cesium hexafluoroaurate(V) in #148 by r2SCAN+D3(BJ)-ATM (remark: without LO-TO splitting) => top optical phonon 624 cm⁻¹ [measured: highest zone-centre phonon = 640 cm⁻¹ (powder, infrared absorption)]